Calculated properties

Task: estimate the r2SCANh result for KNd2CuS4 (space group Cmcm) (remark: 4f levels left out).
Answer: computed direct band gap 1.82 eV

Q: What does r2SCAN+rVV10 give for KNa3Cl4 (space group Pm-3m, #221)?
A: The formation enthalpy is -2.13 eV/atom.

Task: estimate the DD-r2SCANH result for KB5O7(OH)2·H2O (space group P21/c, #14).
Answer: computed E_gap 10.85 eV

Task: estimate the DFT (r2SCAN) result for Rb6Fe2O5 (space group Cm, #8).
Answer: maximum local magnetic moment 3.13 μ_B, saturation magnetisation μ_0M_s 0.00 T and energy of the lowest non-ferromagnetic order relative to the ferromagnetic state -96 meV per magnetic atom

Q: What does DFT (r2SCAN) give for VWOs (space group Pnma, #62)?
A: The density is 16.29 g/cm^3, the cohesive energy (E_coh) is 7.01 eV/atom and the DOS(EF) is 0.776 per eV per atom.

Q: What does DFT (r2SCAN) give for PuV2O7 (space group Cmc21)?
A: The density is 6.38 g/cm^3, the formation energy with respect to competing phases is 61 meV atom⁻¹ and the cohesive energy (E_coh) is 5.99 eV/atom.

As measured, Mg(OH)F (Pnma) has a volume of 9.10 Å³/atom (diffraction).
Task: estimate the DFT (r2SCAN) result for Mg(OH)F (space group Pnma).
Answer: mean atomic volume 9.0 Å3/atom

Q: What does r2SCAN+rVV10 give for Cu(OH)F (space group P21, #4)?
A: The maximum local magnetic moment is 0.67 μ_B and the energy of the lowest non-ferromagnetic order relative to the ferromagnetic state is -38 meV per magnetic atom.

Q: What does r2SCAN+U give for NaCoF4 (space group P21/c, #14)?
A: The mean atomic volume is 12.5 Å3/atom.

Q: What does r2SCAN+rVV10 give for RbV2S2F (space group P4/mmm)?
A: The maximum local magnetic moment is 1.99 μ_B, the saturation magnetisation μ_0M_s is 0.00 T and the energy of the lowest non-ferromagnetic order relative to the ferromagnetic state is -396 meV per magnetic atom.

In the lab, Mg2C (cubic, Fm-3m) shows a density of 2.503 g/cm³.
Q: What does DFT (r2SCAN) give for Mg2C (space group Fm-3m) (no spin)?
A: The density is 2.53 g/cm^3 and the cohesive energy (E_coh) is 3.52 eV/atom.

Q: What does DFT (r2SCAN) give for FeCo5Si2 (space group P4/mmm, #123)?
A: The mean atomic volume is 10.7 Å3/atom.

Task: estimate the DFT (PBEsol) result for LuRh6SbAs3 (space group P-6m2, #187).
Answer: formation enthalpy -0.66 eV/atom

Q: What does r2SCAN+rVV10 give for Cs2Nb3Re3Se6 (space group P-6)?
A: The formation enthalpy is -0.84 eV/atom.

Task: estimate the hybrid DFT (HSE06) result for BaLu2ThO6 (space group Pmc21, #26).
Answer: computed E_gap 5.94 eV

Task: estimate the DFT (r2SCAN) result for URhIn (space group P-62m).
Answer: density 11.83 g/cm^3, formation energy with respect to competing phases 20 meV atom⁻¹, cohesive energy (E_coh) 4.96 eV/atom and DOS(EF) 0.99 per eV per atom